Calculated properties

MACE-MPA-0 (machine-learned potential) run on orthorhombic VOS (space group Pmn2_1) (remark: doubtful: it relaxed to a cell whose proportions differ from the given one's by over 8%) finished: bulk elastic modulus = 72 GPa
SevenNet-0 (machine-learned potential) run on monoclinic Fe2CoPtB2 (space group Cm) finished: bulk elastic modulus = 226 GPa
PBE run on rhombohedral Ga3Al2As4P (space group R3m) finished: bulk elastic modulus = 66 GPa
GFN1-xTB (tight binding) run on orthorhombic W3VS8 (space group Pmm2) finished: bulk elastic modulus = 55 GPa
GFN1-xTB (tight binding) run on trigonal Sn2GeSi (space group P3m1) finished: bulk elastic modulus = 65 GPa
PET-MAD-S 1.6 (machine-learned potential) run on orthorhombic Ga3PSb2 (space group Imm2), in the unit cell of Ga3PAs2 finished: bulk elastic modulus = 117 GPa
PBE run on cubic yttrium orthoaluminate (YAlO3) (space group Pm-3m), in the unit cell of LaAlO3 finished: bulk elastic modulus = 142 GPa; vs lab value: YAlO3 (GdFeO3-type perovskite, Pnma): bulk modulus 192 GPa (isothermal, from high-pressure compression)
PBEsol run on anti-K2NiF4-type Ca4P2O finished: bulk elastic modulus = 66 GPa
rVV10 run on tetragonal nickel oxide (NiO) (space group P4/nmm) finished: bulk elastic modulus = 87 GPa; vs lab value: NiO (rhombohedrally distorted rock salt, Fm-3m): bulk modulus 170.4 GPa (single crystal, single-crystal x-ray diffraction under pressure)
MACE-MPA-0 (machine-learned potential) run on WC-type zirconium monosulfide finished: bulk elastic modulus = 194 GPa
PBEsol run on trigonal NiZnSn2 (space group P-3m1) finished: bulk elastic modulus = 88 GPa
PET-OMat-S (machine-learned potential) run on tetragonal Ca2TiMnO6 (space group P4/mmm) finished: bulk elastic modulus = 163 GPa
r2SCAN run on stannite silver zinc tin sulfide finished: bulk elastic modulus = 62 GPa
MACE-MPA-0 (machine-learned potential) run on monoclinic Rb2LaLuS4 (space group C2/m) finished: bulk elastic modulus = 38 GPa
PET-OMAD-S (machine-learned potential) run on rhombohedral HgZnSSe (space group R3m) finished: bulk elastic modulus = 60 GPa
PET-OMAD-S (machine-learned potential) run on tetragonal Ca6PBiCl6 (space group P4/mmm) finished: bulk elastic modulus = 38 GPa
EAM (force field) run on Fe2Pt3Ni3 (space group P4mm) finished: bulk elastic modulus = 187 GPa
MACE-MPA-0 (machine-learned potential) run on orthorhombic Ta3Nb5 (space group Pmmm) finished: bulk elastic modulus = 176 GPa
PET-OMAD-S (machine-learned potential) run on tetragonal Cs2GeBrI5 (space group I4mm) finished: bulk elastic modulus = 11 GPa
MACE-MPA-0 (machine-learned potential) run on WCu5 (space group R-3c) finished: bulk elastic modulus = 183 GPa
PET-OMAD-S (machine-learned potential) run on B2 CuSc (space group Pm-3m) finished: bulk elastic modulus = 90 GPa
r2SCAN run on LiIn3 (space group Pm-3m) finished: bulk elastic modulus = 40 GPa
MACE-MPA-0 (machine-learned potential) run on In2AlP2As (space group I-4m2), on the lattice of In2GaP2As finished: bulk elastic modulus = 69 GPa
PET-OMAD-S+D3(BJ) (machine-learned potential) run on trigonal InGa3Te4 (space group P3m1) finished: bulk elastic modulus = 34 GPa
PET-OMAD-S (machine-learned potential) run on trigonal ZrSiC2 (space group P3m1), P3m1 chemical order, 38% hetero-pairs finished: bulk elastic modulus = 161 GPa
MACE-MPA-0 (machine-learned potential) run on monoclinic Zn2InGaAl2O8 (space group Pm) finished: bulk elastic modulus = 169 GPa
PBEsol run on tetragonal YIn4N5 (space group I4/mmm) finished: bulk elastic modulus = 172 GPa
PET-OMat-S+D3(BJ) (machine-learned potential) run on orthorhombic B3P2As (space group Imm2) finished: bulk elastic modulus = 149 GPa
PET-OMAD-S (machine-learned potential) run on hexagonal magnesium diboride finished: bulk elastic modulus = 153 GPa; vs lab value: bulk modulus 147.2 GPa
r2SCAN run on tetragonal BaPbO2 (space group P4/mmm) finished: bulk elastic modulus = 88 GPa
PET-OMAD-S (machine-learned potential) run on monoclinic Sc4GaN5 (space group C2/m) finished: bulk elastic modulus = 198 GPa
PET-MAD-S 1.6 (machine-learned potential) run on B2 ScAg finished: bulk elastic modulus = 78 GPa